Cd2WMoO8 (P2) was studied in TASK (remark: doubtful), where its directionally averaged hole effective mass (harmonic mean) equals 1.088 m₀.
RbInBr4 (P21/c) was studied in PBEsol (remark: without LO-TO splitting), where its highest optical phonon frequency at Γ equals 221 1/cm.
Within PBE, FeLuTe$_{3}$ (Pm$\bar{3}$m, No. 221) (same cell size and shape as LaFeTe$_{3}$) (remark: doubtful) is found to have a magnetic moment of 0.59 μB/atom.
Within WC, LuNSc$_{3}$ (Pm$\bar{3}$m, No. 221) (same cell size and shape as Sc$_{3}$InN) is found to have an electronic density of states near the Fermi level (within about 0.2 eV) of 1.401 states/eV per atom.
HfZrSn2O8 (P-4m2) was studied in MACE-MPA-0 (machine-learned potential), where its cell volume per atom equals 14.4 Å3/atom.
ordered Hf$_{0.25}$Zr$_{0.75}$O$_{2}$ (C222, No. 21) ((001) biaxial strain, ε = +1.5%) was studied in MACE-MPA-0 (machine-learned potential), where its E$_{strain}$ equals 3.584 meV/atom and its mean in-plane stress σ$_{∥}$ (positive = tensile) equals 2.559 GPa.
Se$_{4}$SnZr (P$\bar{3}$m1, No. 164) was studied in rVV10 (remark: without LO-TO splitting), where its highest optical phonon frequency at Γ equals 240 1/cm.
Within PBE+D3(BJ), calcite LuBO3 (R-3c) (-1% biaxial strain in the (0001) plane) is found to have a cell volume per atom of 11.3 Å3/atom. In the lab, unstrained LuBO3 (R-3c) shows a volume of 11.31 Å³/atom (diffraction).